{"formula": "Y2C3N6", "sg": "C2/m", "case": "ε_biax = -4.5% in the (001) plane", "xc": "HISS", "cell volume per atom [Å³/atom]": 11.7}
{"formula": "AlZrCN", "sg": "R3m", "xc": "MACE-MPA-0 (machine-learned potential)", "cell volume per atom [Å³/atom]": 11.1}
{"formula": "IrGaO4", "sg": "I41md", "xc": "rev-vdW-DF2", "cell volume per atom [Å³/atom]": 10.5}
{"formula": "Cu3SbTeS3", "sg": "R3m", "xc": "SevenNet-0 (machine-learned potential)", "cell volume per atom [Å³/atom]": 21.9}
{"formula": "Cs3AuIBr", "sg": "Imm2", "xc": "DFT-PBEsol", "cell volume per atom [Å³/atom]": 49.3}
{"formula": "NaLi2AgI4", "sg": "I-42m", "case": "uniaxial [110] strain of -4.5%", "xc": "r²SCAN+D4", "cell volume per atom [Å³/atom]": 35.1}
{"formula": "Hf2InB2", "sg": "Cmmm", "xc": "PET-MAD-S 1.6 (machine-learned potential)", "remark": "doubtful: it relaxed to a cell whose proportions differ from the given one's by over 8%", "cell volume per atom [Å³/atom]": 15.2}
{"formula": "SrNiSeO6", "sg": "P312", "xc": "HISS+SOC", "cell volume per atom [Å³/atom]": 11.9}
{"formula": "zinc-blende GaN", "xc": "HSEsol", "cell volume per atom [Å³/atom]": 11.1, "observed": "GaN (P63mc): volume 11.52 Å³/atom (diffraction)"}
{"formula": "FeRh2In", "sg": "P4/mmm", "case": "at 6 GPa", "xc": "DFT (r2SCAN)", "cell volume per atom [Å³/atom]": 14.5}
{"formula": "BiSbTe5", "sg": "Cm", "xc": "r²SCAN+D3(BJ)", "cell volume per atom [Å³/atom]": 37.7}
{"formula": "Mg2PbSiP4", "sg": "I-4", "xc": "DFT-PBEsol", "cell volume per atom [Å³/atom]": 23.4}